Calculated properties

- RuNiAl2 (P4/mmm, #123): PET-OMat-S (machine-learned potential) lowest optical phonon at the zone centre (negative if imaginary) 160.7 cm⁻¹
- TiCuAl4 (100) surface (P4/nmm, #129), 4.0 Å film: LDA (remark: doubtful: it includes the strain energy of another functional's geometry) surface energy 1.2 J/m2
- zirconium titanate (001) surface (P2/c, #13), 12.7 Å film: r²SCAN theoretical smallest direct gap 2.644 eV; vs experimental value: bulk ZrTiO4 (alloy, Pbcn): band gap 3.65 eV (diffuse reflectance at room temperature)
- CdSnPSb (R3m), Se substituting for P, 1 in 7: PBEsol (remark: doubtful) substitution energy -0.9 eV
- Pb4SnSe5 (11-20) surface (R-3m, #166), 8.7 Å film: r²SCAN theoretical smallest direct gap 1.195 eV
- InBP2 (R3m, #160): r²SCAN (remark: doubtful: the average over energy may be far from the value at the Fermi level itself, and can even change the other way) density of states within about 0.4 eV of the Fermi level 0.051 states/eV per atom
- ZnTlGaO4 (R3m), (11-20) surface, 8.5 Å film: PBEsol ionization energy 5.9 eV
- TaNbC2 (110) surface (P4/mmm, #123), 8.9 Å film: PBEsol mean distance to the nearest neighbour 2.127 Å, distance between the film's outermost nuclei 6.774 Å, shortest distance between two atoms 2.032 Å
- rock-salt sodium bromide, sodium-site mercury (Hg_Na), 1 in 16: PET-OMat-S+D3(BJ) (machine-learned potential) substitution energy 3.4 eV
- Cu3Au-type ScPt3: LDA+SOC density of states within about 0.2 eV of the Fermi level 0.716 states/eV per atom, mean Fermi velocity 3.634 10⁵ m/s
- barium iron niobate (P4/mmm, #123), oxygen-site fluorine (F_O) (next to 1 Nb), 8.33% F: PBE lattice constant a 4.024 Å, lattice constant c 8.628 Å, mean distance from the doped site to its nearest neighbour 2.211 Å, change in volume per atom 2.117 %
- ZnSnO3 (C2/m), (001) surface, 7.6 Å film: r²SCAN electron affinity 5.9 eV
- GaAl5N6 (Cm), neutral Ga-on-Al antisite (site 3 of 5), 36-atom cell, from the pure elements: r²SCAN formation energy 2.0 eV
- Li2NbBiO6 (R3, #146): PBEsol theoretical widest gap near the Fermi level 2.093 eV, theoretical gap between filled and empty levels 1.552 eV
- HfSiO4 (Cmmm): PBE0@PBE theoretical widest gap near the Fermi level 4.486 eV, theoretical gap between filled and empty levels 4.486 eV; vs experimental value: HfSiO4 (amorphous): band gap 6.0 eV
- Ga2Al4PAs5 (P3m1), neutral As-on-Ga antisite (site 1 of 2), 36-atom cell, from the pure elements: revPBE (remark: doubtful: it includes the strain energy of another functional's geometry) formation energy 2.1 eV
- Mg2HfTiO6 (R3m, #160): PBE mean electronic relative permittivity 4.466
- PdCd3 (Pm-3m): PBE (remark: doubtful) density of states within about 0.2 eV of the Fermi level 0.308 states/eV per atom
- Y2AlSnSi2 (C2/m, #12): PET-OMat-S (machine-learned potential) volume 21 Å³/atom
- ZnInAlO4 (11-20) surface (R3m, #160), 6.6 Å film: HSE06 electron affinity 4.0 eV
- PtNiTe2 (11-20) surface (R3m, #160), 5.8 Å film: PBEsol density of states within about 0.2 eV of the Fermi level 0.669 states/eV per atom
- Si7C (P-4m2, #115), carbon-site boron (B_C), 1 in 4: RPBE density of states within about 0.4 eV of the Fermi level 0.124 states/eV per atom
- Ge2Se3S (P1, #1): MACE-MPA-0 (machine-learned potential) bulk modulus 12 GPa
- W2MoS4Se2, P substituting for Se (next to 2 Mo and 1 W) in a sheet, 1 in 6: PBE (remark: doubtful: the moment doesn't fit the electron count, so bands are partly filled on this k-mesh) net spin moment of the cell 0.532 μB, largest spin moment on one atom 0.101 μB
- ScAlN2 (010) surface (Cm, #8), 10.1 Å film: PBEsol (remark: doubtful: it includes the strain energy of another functional's geometry) surface energy 1.9 J/m2
- SnTaVS6 (P312, #149), 2D sheet, 1 layer: LDA net magnetic moment 0.1 μB/atom
- NbTi3Si4 (Pmmm, #47), neutral vacant silicon site (Va_Si) (site 2 of 2), 32-atom cell, from the pure elements: PBEsol formation energy 2.3 eV
- Hf2Ti2CN3 (R3m): PBE (remark: doubtful: it includes the strain energy of another functional's geometry) formation energy -1.7 eV/atom
- Ga3NAs2 (Imm2), (100) surface, 3.7 Å film: PW91 electron affinity 3.3 eV
- 2H-WTe2 (P63/mmc), sheet, 1 layer: rev-vdW-DF2 cleavage energy 0.4 J/m2
- TiBr3 (R-3): r²SCAN+rVV10 (remark: doubtful: the run may have ended in a false, metastable or unconverged electronic or spin state) theoretical band gap 0.0 eV
- Ta2NbC3 (001) surface (Immm, #71), 4.7 Å film: PBEsol work function 4.3 eV